Relaxed structures from a DFT study of cubic SrTiO3 (Pm-3m) with Sn on 3.7% of the Ti sites (6.2×10²⁰ cm⁻³); periodic array of neutral dopants, at the undoped r2SCAN lattice

They can include metastable forms, forms that only their symmetry keeps from distorting, and reference structures, such as a clean host or a free molecule. Many lattices were held, and may come from another functional.

A doped cell (81 O, 1 Sn, 27 Sr and 26 Ti atoms), relaxed in r2SCAN on the undoped crystal's lattice:
135
Lattice="11.72 0 0 0 11.72 0 0 0 11.72" pbc="T T T"
Sr 7.813 7.813 0.004
Sn 1.953 1.953 1.953
O 3.966 1.953 1.953
Ti 5.877 1.953 1.953
O 7.813 1.953 1.953
Ti 9.749 1.953 1.953
O 11.66 1.953 1.953
O 5.877 3.912 1.953
O 9.75 3.912 1.953
O 1.953 3.966 1.953
Ti 1.953 5.877 1.953
O 3.912 5.877 1.953
Ti 5.862 5.862 1.953
O 7.813 5.87 1.953
Ti 9.764 5.862 1.953
O 11.714 5.877 1.953
O 1.953 7.813 1.953
O 5.87 7.813 1.953
O 9.756 7.813 1.953
Ti 1.953 9.749 1.953
O 3.912 9.75 1.953
O 11.714 9.75 1.953
Ti 5.862 9.764 1.953
O 7.813 9.756 1.953
Ti 9.764 9.764 1.953
O 1.953 11.66 1.953
O 5.877 11.714 1.953
O 9.75 11.714 1.953
O 5.877 1.953 3.912
O 9.75 1.953 3.912
Sr 3.93 3.93 3.93
Sr 7.813 3.909 3.909
Sr 11.696 3.93 3.93
O 1.953 5.877 3.912
O 5.86 5.86 3.909
O 9.767 5.86 3.909
Sr 3.909 7.813 3.909
Sr 7.813 7.813 3.902
Sr 11.717 7.813 3.909
O 1.953 9.75 3.912
O 5.86 9.767 3.909
O 9.767 9.767 3.909
Sr 3.93 11.696 3.93
Sr 7.813 11.717 3.909
Sr 11.696 11.696 3.93
O 1.953 1.953 3.966
Ti 1.953 1.953 5.877
O 3.912 1.953 5.877
Ti 5.862 1.953 5.862
O 7.813 1.953 5.87
Ti 9.764 1.953 5.862
O 11.714 1.953 5.877
O 1.953 3.912 5.877
O 5.86 3.909 5.86
O 9.767 3.909 5.86
Ti 1.953 5.862 5.862
O 3.909 5.86 5.86
Ti 5.863 5.863 5.863
O 7.813 5.862 5.862
Ti 9.764 5.863 5.863
O 11.717 5.86 5.86
O 1.953 7.813 5.87
O 5.862 7.813 5.862
O 9.765 7.813 5.862
Ti 1.953 9.764 5.862
O 3.909 9.767 5.86
Ti 5.863 9.764 5.863
O 7.813 9.765 5.862
Ti 9.764 9.764 5.863
O 11.717 9.767 5.86
O 1.953 11.714 5.877
O 5.86 11.717 5.86
O 9.767 11.717 5.86
Sr 7.813 0.004 7.813
O 1.953 1.953 7.813
O 5.87 1.953 7.813
O 9.756 1.953 7.813
Sr 3.909 3.909 7.813
Sr 7.813 3.902 7.813
Sr 11.717 3.909 7.813
O 1.953 5.87 7.813
O 5.862 5.862 7.813
O 9.765 5.862 7.813
Sr 0.004 7.813 7.813
Sr 3.902 7.813 7.813
Sr 7.813 7.813 7.813
O 1.953 9.756 7.813
O 5.862 9.765 7.813
O 9.765 9.765 7.813
Sr 3.909 11.717 7.813
Sr 11.717 11.717 7.813
Ti 1.953 1.953 9.749
O 3.912 1.953 9.75
O 11.714 1.953 9.75
O 1.953 3.912 9.75
O 1.953 11.714 9.75
Ti 5.862 1.953 9.764
O 7.813 1.953 9.756
Ti 9.764 1.953 9.764
O 5.86 3.909 9.767
O 9.767 3.909 9.767
Ti 1.953 5.862 9.764
O 3.909 5.86 9.767
Ti 5.863 5.863 9.764
O 7.813 5.862 9.765
Ti 9.764 5.863 9.764
O 11.717 5.86 9.767
O 1.953 7.813 9.756
O 5.862 7.813 9.765
O 9.765 7.813 9.765
Ti 1.953 9.764 9.764
O 3.909 9.767 9.767
Ti 5.863 9.764 9.764
O 7.813 9.765 9.765
Ti 9.764 9.764 9.764
O 11.717 9.767 9.767
O 5.86 11.717 9.767
O 9.767 11.717 9.767
O 1.953 1.953 11.66
O 5.877 1.953 11.714
O 9.75 1.953 11.714
Sr 3.93 3.93 11.696
Sr 7.813 3.909 11.717
Sr 11.696 3.93 11.696
O 1.953 5.877 11.714
O 5.86 5.86 11.717
O 9.767 5.86 11.717
Sr 3.909 7.813 11.717
Sr 11.717 7.813 11.717
O 1.953 9.75 11.714
O 5.86 9.767 11.717
O 9.767 9.767 11.717
Sr 3.93 11.696 11.696
Sr 7.813 11.717 11.717
Sr 11.696 11.696 11.696
